Simulation summary

Q: What does r²SCAN+rVV10 give for MnTi7S24 [P1] (remark: the magnetic order is undecided)?
A: The maximum on-site magnetic moment is 3.07 μ_B, the J_s is 0.06 T and the magnetic energy difference ΔE = E_other − E_FM (lowest-energy other order) is -1 meV per magnetic atom.

Task: estimate the r²SCAN+U result for spinel CdCr2Se4 [Fd-3m].
Answer: maximum on-site magnetic moment 3.04 μ_B, J_s 0.44 T and magnetic energy difference ΔE = E_other − E_FM (lowest-energy other order) 18 meV per magnetic atom
In the lab, CdCr2Se4 (Fd-3m) shows a saturation magnetisation of 0.448 T (spinel, 4.2 K).

Q: What does DFT (r2SCAN) give for Zr2MnFe3 [P63/mmc]?
A: The maximum on-site magnetic moment is 3.05 μ_B, the J_s is 0.93 T, the Fermi-level spin polarization magnitude is 3 % and the magnetic energy difference ΔE = E_other − E_FM (lowest-energy other order) is 57 meV per magnetic atom.

Task: estimate the DFT (r2SCAN) result for Fe2Co3Al [Cmmm].
Answer: maximum on-site magnetic moment 3.02 μ_B, J_s 1.70 T, Fermi-level spin polarization magnitude 97 % and magnetic energy difference ΔE = E_other − E_FM (lowest-energy other order) 177 meV per magnetic atom

Q: What does DFT (r2SCAN) give for OsW23N48 [C222]?
A: The maximum on-site magnetic moment is 0.34 μ_B, the J_s is 0.00 T and the magnetic energy difference ΔE = E_other − E_FM (lowest-energy other order) is -25 meV per magnetic atom.

Q: What does r²SCAN0 give for Rb16CuHg7F32 [Pmmm] (remark: the magnetic order is undecided)?
A: The maximum on-site magnetic moment is 0.85 μ_B and the J_s is 0.01 T.

Task: estimate the DFT (r2SCAN) result for PrCoSi [P4/nmm] (remark: 4f moments left out).
Answer: maximum on-site magnetic moment 0.85 μ_B, J_s 0.00 T, Fermi-level spin polarization magnitude 0.00 % and magnetic energy difference ΔE = E_other − E_FM (lowest-energy other order) -9 meV per magnetic atom

Task: estimate the DFT (r2SCAN) result for Ba3FeN3 [P63/m].
Answer: maximum on-site magnetic moment 1.57 μ_B, J_s 0.00 T and magnetic energy difference ΔE = E_other − E_FM (lowest-energy other order) -53 meV per magnetic atom

Task: estimate the r²SCAN+rVV10 result for EuI3 [Cmcm] (remark: the magnetic order is undecided).
Answer: maximum on-site magnetic moment 6.55 μ_B, J_s 0.48 T, Fermi-level spin polarization magnitude 74 % and magnetic energy difference ΔE = E_other − E_FM (lowest-energy other order) 2 meV per magnetic atom

Q: What does DFT (r2SCAN) give for TiRuAs [Ima2] (remark: the magnetic order is undecided)?
A: The maximum on-site magnetic moment is 0.49 μ_B, the J_s is 0.08 T, the Fermi-level spin polarization magnitude is 0.00 % and the magnetic energy difference ΔE = E_other − E_FM (lowest-energy other order) is 0.0 meV per magnetic atom.

Q: What does r²SCAN+U+rVV10 give for CuVO(SeO3)2 [P21/c]?
A: The maximum on-site magnetic moment is 0.72 μ_B, the J_s is 0.00 T and the magnetic energy difference ΔE = E_other − E_FM (lowest-energy other order) is -9 meV per magnetic atom.

Q: What does r²SCAN+U+rVV10 give for BaPr2NiO5 [Immm] (remark: 4f moments left out)?
A: The maximum on-site magnetic moment is 1.62 μ_B, the J_s is 0.00 T and the magnetic energy difference ΔE = E_other − E_FM (lowest-energy other order) is -52 meV per magnetic atom.

Task: estimate the r²SCAN+U result for Ag2NiGeO4 [P2/m].
Answer: maximum on-site magnetic moment 1.68 μ_B, J_s 0.00 T and magnetic energy difference ΔE = E_other − E_FM (lowest-energy other order) -6 meV per magnetic atom

Task: estimate the DFT (r2SCAN) result for InRuO4 [P21/c].
Answer: maximum on-site magnetic moment 1.43 μ_B, J_s 0.00 T and magnetic energy difference ΔE = E_other − E_FM (lowest-energy other order) -129 meV per magnetic atom

Q: What does hybrid DFT (HSE06) give for inverse trirutile V2WO6?
A: The maximum on-site magnetic moment is 1.52 μ_B, the J_s is 0.00 T and the magnetic energy difference ΔE = E_other − E_FM (lowest-energy other order) is -30 meV per magnetic atom.
Measurements on it find an ordered moment of 0.9 μB (for V, neutron powder diffraction).

Task: estimate the DFT (r2SCAN) result for Zr8Ge7MoO32 [I-4].
Answer: maximum on-site magnetic moment 0.95 μ_B, J_s 0.00 T and magnetic energy difference ΔE = E_other − E_FM (lowest-energy other order) -1 meV per magnetic atom

Q: What does DFT (r2SCAN) give for DyMnAl [Imma] (remark: 4f moments left out)?
A: The maximum on-site magnetic moment is 3.78 μ_B, the J_s is 0.00 T, the Fermi-level spin polarization magnitude is 0.00 % and the magnetic energy difference ΔE = E_other − E_FM (lowest-energy other order) is -61 meV per magnetic atom.

Q: What does DFT (r2SCAN) give for full-Heusler Co2MnAl?
A: The maximum on-site magnetic moment is 2.86 μ_B, the J_s is 1.06 T, the Fermi-level spin polarization magnitude is 37 % and the magnetic energy difference ΔE = E_other − E_FM (lowest-energy other order) is 40 meV per magnetic atom.
Experiment gives Co2MnAl (Fm-3m) a saturation magnetisation of 0.988 T (bulk).

Q: What does DFT (r2SCAN) give for Zr2Co [Fd-3m] (remark: the magnetic order is undecided)?
A: The maximum on-site magnetic moment is 0.37 μ_B, the J_s is 0.00 T, the Fermi-level spin polarization magnitude is 0.00 % and the magnetic energy difference ΔE = E_other − E_FM (lowest-energy other order) is -0.6 meV per magnetic atom.

Q: What does DFT (r2SCAN) give for Ni9Pt2Sb [P4/mmm] (remark: the magnetic order is undecided)?
A: The maximum on-site magnetic moment is 0.90 μ_B, the J_s is 0.47 T, the Fermi-level spin polarization magnitude is 62 % and the magnetic energy difference ΔE = E_other − E_FM (lowest-energy other order) is 4 meV per magnetic atom.

Q: What does r²SCANh give for Mg16Sn15RuO48 [R3] (remark: the magnetic order is undecided)?
A: The maximum on-site magnetic moment is 1.17 μ_B and the J_s is 0.03 T.

Q: What does DFT (r2SCAN) give for PrCrGe3 [P63/mmc] (remark: 4f moments left out)?
A: The maximum on-site magnetic moment is 2.74 μ_B, the J_s is 0.00 T, the Fermi-level spin polarization magnitude is 0.00 % and the magnetic energy difference ΔE = E_other − E_FM (lowest-energy other order) is -59 meV per magnetic atom.

Q: What does DFT (r2SCAN) give for Li3CrV2O6 [C2/m]?
A: The maximum on-site magnetic moment is 2.36 μ_B, the J_s is 0.00 T and the magnetic energy difference ΔE = E_other − E_FM (lowest-energy other order) is -81 meV per magnetic atom.

Task: estimate the DFT (r2SCAN) result for Gd12Nb3SbO28 [C2/m] (remark: the magnetic order is undecided).
Answer: maximum on-site magnetic moment 6.88 μ_B, J_s 0.54 T and magnetic energy difference ΔE = E_other − E_FM (lowest-energy other order) -2 meV per magnetic atom

Q: What does DFT (r2SCAN) give for GdNiO3 [Pnma] (remark: the magnetic order is undecided)?
A: The maximum on-site magnetic moment is 6.86 μ_B, the J_s is 1.74 T, the Fermi-level spin polarization magnitude is 100 % and the magnetic energy difference ΔE = E_other − E_FM (lowest-energy other order) is 0.0 meV per magnetic atom.
Experimentally, it has a saturation moment per atom of 1.5 μB (powder, in a saturating field, 2 K, magnetization to 14 T).

Task: estimate the DFT (r2SCAN) result for MnGa4 [Im-3m].
Answer: maximum on-site magnetic moment 1.90 μ_B, J_s 0.00 T, Fermi-level spin polarization magnitude 0.00 % and magnetic energy difference ΔE = E_other − E_FM (lowest-energy other order) -148 meV per magnetic atom
In the lab, it shows an ordered moment of 0.8 μB (cubic PtHg4 type, for Mn, 1.5 K, neutron powder diffraction).

Q: What does DFT (r2SCAN) give for Sr6In2O [Fm-3m]?
A: The maximum on-site magnetic moment is 0.09 μ_B, the J_s is 0.05 T and the Fermi-level spin polarization magnitude is 28 %.

Task: estimate the r²SCAN+U result for Li4Ni2Fe5O12 [P21].
Answer: maximum on-site magnetic moment 3.95 μ_B, J_s 0.44 T and magnetic energy difference ΔE = E_other − E_FM (lowest-energy other order) -101 meV per magnetic atom

Task: estimate the DFT (r2SCAN) result for FePd2Au [P4/mmm].
Answer: maximum on-site magnetic moment 3.43 μ_B, J_s 0.75 T, Fermi-level spin polarization magnitude 40 % and magnetic energy difference ΔE = E_other − E_FM (lowest-energy other order) 13 meV per magnetic atom

Q: What does DFT (r2SCAN) give for BaMo(AsO4)2 [C2/m]?
A: The maximum on-site magnetic moment is 1.03 μ_B, the J_s is 0.00 T and the magnetic energy difference ΔE = E_other − E_FM (lowest-energy other order) is -20 meV per magnetic atom.

Q: What does DFT (r2SCAN) give for Fe5B2P [I4/mcm]?
A: The maximum on-site magnetic moment is 2.57 μ_B, the J_s is 1.67 T, the Fermi-level spin polarization magnitude is 50 % and the magnetic energy difference ΔE = E_other − E_FM (lowest-energy other order) is 14 meV per magnetic atom.
Experiment gives it an ordered moment of 1.73 μB (tetragonal, for Fe, magnetization) and a saturation moment per atom of 1.08 μB (tetragonal, extrapolated to 0 K).

Q: What does DFT (r2SCAN) give for YMn2C2 [Fddd]?
A: The maximum on-site magnetic moment is 1.88 μ_B, the J_s is 0.00 T, the Fermi-level spin polarization magnitude is 0.00 % and the magnetic energy difference ΔE = E_other − E_FM (lowest-energy other order) is -35 meV per magnetic atom.